Q: What does MS-PBEl give for a sheet of MnRhCl6 [C2] (1 layer)?
A: The VBM depth below vacuum is 6.6 eV.

Task: estimate the PET-OMat-S (machine-learned potential) result for Zr6MnSn2 [P-62m].
Answer: formation energy from the elements -0.4 eV per atom

Task: estimate the r2SCAN+SOC result for a neutral Sc-on-Rh antisite in Sc₂Rh₆B [Fm-3m] (36-atom cell, from the pure elements) (remark: doubtful: it includes the strain energy of another functional's geometry).
Answer: E_form -0.1 eV

Task: estimate the rev-vdW-DF2 result for CoNiCu [P4/nmm].
Answer: total magnetic moment per atom 0.7 μB/atom

Q: What does DFT-HSE06 give for a neutral Se-on-Te antisite (site 2 of 3) in Pb₄SeTe₃ [Pm] (32-atom cell, from the pure elements)?
A: The E_form is -0.2 eV.

Q: What does DFT-PBEsol give for a (010) slab of Y₂Se₂Te [Immm] (8.4 Å film)?
A: The VBM depth below vacuum is 5.3 eV.

Task: estimate the SCAN+rVV10 result for galena (PbS) [Fm-3m].
Answer: cell volume per atom 26 A^3/atom
As measured, it has a volume of 25.91 Å³/atom (150 K, diffraction).

Task: estimate the DFT-PBEsol result for the neutral O interstitial in RuRh₇ [Fm-3m] (32-atom cell).
Answer: average DOS within approximately ±0.4 eV of the Fermi level 1.238 states/eV per atom

Q: What does DFT (LDA) give for a (100) slab of Ag₂CuSnSe₄ [I-42m] (5.7 Å film) (remark: doubtful: it includes the strain energy of another functional's geometry)?
A: The surface energy σ is 0.7 J/m².

Q: What does DFT-r2SCAN give for a neutral Cu-on-Ti antisite in Heusler TiCu2In [Fm-3m] (32-atom cell)?
A: The average DOS within approximately ±0.4 eV of the Fermi level is 0.441 states/eV per atom.

Q: What does DFT (LDA) give for Ir substituting for Pt in PtAl5 [I4/mcm] (1 in 4) (remark: doubtful)?
A: The average DOS within approximately ±0.4 eV of the Fermi level is 0.276 states/eV per atom.

Task: estimate the DFT-PBEsol result for Ba₅V₅O₁₄ [P-3m1].
Answer: average DOS within approximately ±0.4 eV of the Fermi level 0.385 states/eV per atom, DOS spin polarization near E_F 51.81 % and maximum atom-resolved spin moment 1.379 μB

Task: estimate the DFT-r2SCAN result for a (0001) slab of La₂Pd₆B [R-3m] (20.5 Å film).
Answer: mean NN distance 2.349 Å, height difference between the highest and lowest nuclei in the film 18.60 Å and shortest interatomic contact 2.131 Å

Task: estimate the DFT-HSE06 result for Cd substituting for K in KNbO3 [Amm2] (1 in 6).
Answer: calculated maximum gap around the Fermi energy 3.075 eV and calculated energy gap between occupied and unoccupied states 0.000 eV

Task: estimate the WC result for the (100) surface of Ag7In3 [C2/m] (14.6 Å film).
Answer: workfunction 4.1 eV

Task: estimate the DFT-r2SCAN result for a (110) slab of Mg₂Y₃Au₂AgIn [Amm2] (7.7 Å film).
Answer: workfunction 3.4 eV